Simulation summary

Within PET-MAD-S 1.6 (machine-learned potential), SnSiGe2 (R3m, rhombohedral) is found to have a volume of 25.0 Å³/atom.

Within PET-MAD-S 1.6 (machine-learned potential), TaVO5 (P2/m) (+3% biaxial strain in the (001) plane) (remark: doubtful: it relaxed to a cell whose proportions differ from the given one's by over 8%) is found to have a volume of 16.4 Å³/atom. Experimentally, unstrained TaVO5 (Pnma) has a volume of 16.19 Å³/atom (diffraction).